Simulation summary

When TaReC2 (P-6m2) is calculated with r²SCAN, the electron velocity at the Fermi level is 3.81 10⁵ m/s.

We ran HSE06 on NaTaB2O6 (P-31c) and found that its theoretical smallest direct gap is 5.82 eV and its theoretical band gap in the presence of spin-orbit coupling is 5.53 eV.

When LiHgBF6 (P1) is calculated with HSE06, the theoretical smallest direct gap is 6.73 eV.

We ran HSE06 on BiLaOSe2 (P4/nmm) and found that its theoretical smallest direct gap is 1.05 eV.

When ThGeS (P4/nmm) is calculated with r²SCAN+rVV10, the volume is 22 A^3/atom. As measured, ThGeS (I4/mmm) has a volume of 22.18 Å³/atom (diffraction).

When bismuth thiobromide (Pnma) is calculated with HSE06+D3, the theoretical Eg is 2.6 eV. When it is measured, the band gap is 1.95 eV (experimental value quoted from Springer Materials).

When MoV3P4 (P-6m2) is calculated with r²SCAN, the maximum magnetic moment on an individual atom is 0.84 μ_B, the magnetization is 0.00 T, the Fermi-level spin polarization magnitude is 0.0 % and the lowest energy among non-FM spin configurations, referenced to FM is -5 meV per magnetic atom.

We ran r²SCAN+rVV10 on caesium tin chloride (R-3c) and found that its mass per unit volume is 3.56 g/cc, its decomposition energy (negative if stable) is 25 meV atom⁻¹ and its atomization energy per atom is 3.34 eV per atom. In experiments on CsSnCl3 (monoclinic, P21/c), the density is 3.46 g/cm³ (single crystal, X-ray density).

We ran HSE06 on SnSb2Te4 (R-3m) and found that its theoretical Eg is 0.5 eV.

When titanium tin carbide MAX phase is calculated with PBEsol, the relative temperature coefficient of the electron-phonon resistivity, d(ln ρ)/dT, at room temperature is 0.42 % per K.

We ran r²SCAN on CuBiNa2Cl6 (R3) and found that its formation enthalpy is -1.4 eV per atom.

We ran linear response in PBEsol on Ba2Al2GeSi (Imm2) and found that its electron-phonon coupling strength is 0.99.

We ran r²SCAN on Re2WMg2O12 (C2/c) and found that its volume is 18 A^3/atom.

When stannite ZnCu2SiTe4 (I-42m) is calculated with r²SCAN, the theoretical Eg is 0.5 eV. In the lab, ZnCu2SiTe4 (I-42m) shows a band gap of 1.47 eV (tetragonal).

When KRbCs3I5 (P4mm) is calculated with r²SCAN+rVV10, the mass per unit volume is 4.37 g/cc, the decomposition energy (negative if stable) is 15 meV atom⁻¹ and the atomization energy per atom is 2.88 eV per atom.

When Hg4TaCl6 (Ama2) is calculated with r²SCAN+rVV10, the formation enthalpy is -1.1 eV per atom.

When HfHg3Cl6 (C2/m) is calculated with the Bethe-Salpeter equation (on r²SCAN's bands), the BSE binding energy of the lowest singlet exciton is 0.490 eV, the first bright exciton energy above S1 is 0.000 meV, the total oscillator strength f_tot of the first bright exciton is 5.17 per nm³, the first bright exciton's oscillator strength in its most strongly absorbed polarisation is 15.5 per nm³ and the exciton singlet–triplet splitting is 617.5 meV.

When Rb2BiH (Cmcm) is calculated with r²SCAN, the net spin moment is 0.0 μB per atom.

When Pb5Po3Se2 (R-3m) is calculated with r²SCAN, of the electrons alone, at long wavelengths, the Δn is 0.147 and the real part of the refractive index is 5.146.

When PbIr2Y5 (I4/mcm) is calculated with r²SCAN+rVV10, the formation enthalpy is -0.8 eV per atom.

We ran a learned potential, quasi-harmonic to first order, on a structure that the potential relaxed and DFT didn't on TcMgP (P4/nmm) and found that its axial thermal expansivity (1/c)(dc/dT) at room temperature from an ML potential is 13.9 ppm/K.

We ran r²SCAN+rVV10 on GaInS3 (Cmc21) and found that its formation enthalpy is -0.8 eV per atom.

We ran DD-r²SCANH with spin-orbit coupling on Pb2SiO4 (Cm) and found that its minimum direct energy gap less the fundamental gap with the dielectric-dependent hybrid DD-r²SCANH is 0.02 eV.

When cesium tetrafluoridobromate(III) (C2/m) is calculated with HSE06, the εs is 8.

We ran r²SCAN+rVV10 with independent particles and r²SCAN+rVV10's gap, where absorption reaches 1 per μm on ScKSe2 (R-3m) (gap: own, wavelength: 589, thickness: 500) (remark: by direct transitions alone, 0.65 eV above the indirect gap) and found that its E(α = 1 μm⁻¹) is 2.35 eV.

We ran r²SCAN+rVV10 on RhReAs2Te2 (P-1) and found that its mass per unit volume is 9.52 g/cc and its atomization energy per atom is 4.52 eV per atom.

We ran r²SCAN+rVV10 on YAl3C3 (P63/mmc) and found that its m*_DOS,e is 0.85 mₑ, its electron effective mass in the lightest direction is 0.26 mₑ, its electron effective mass in the heaviest direction is 0.60 mₑ, its splitting between the lowest and next conduction bands at the conduction band minimum is 0.36 eV, its DOS effective mass md* for holes is 0.53 mₑ and its mh* along the lightest direction is 0.16 mₑ.

When Ag5Li2F (R-3m) is calculated with r²SCAN+rVV10, the net spin moment is 0.0 μB per atom.

When ScAuO2 (R-3m) (temperature: 300) is calculated with Boltzmann equation in PET-MAD, on a structure that the potential relaxed and DFT didn't, the average κL at room temperature (MLIP, BTE) is 18.45 W m-1 K-1, the lattice contribution to the thermal conductivity at room temperature, maximum over all directions (Boltzmann transport, machine-learnt potential) is 25.61 W m-1 K-1, the lattice thermal conductivity along the least conductive direction at room temperature (BTE, machine-learned potential) is 14.86 W m-1 K-1, the κL anisotropy (max/min) at room temperature from the phonon BTE with an ML potential is 1.72, the orientation-averaged phonon thermal conductivity at room temperature excluding phonon-isotope scattering (BTE with MLIP force constants) is 18.45 W m-1 K-1 and the phonon ⟨Γ/ω⟩ at room temperature (MLIP, BTE) is 1.5 %.

We ran r²SCAN on Cd2Mg3Ba (P6/mmm) and found that its formation enthalpy is -0.2 eV per atom.

When MnNi3O4 (C2/m) is calculated with r²SCAN+U, the mass per unit volume is 6.41 g/cc and the decomposition energy (negative if stable) is 10 meV atom⁻¹.

When mercuric peroxide (C2/m) is calculated with optB86b-vdW, the theoretical Eg is 0.1 eV.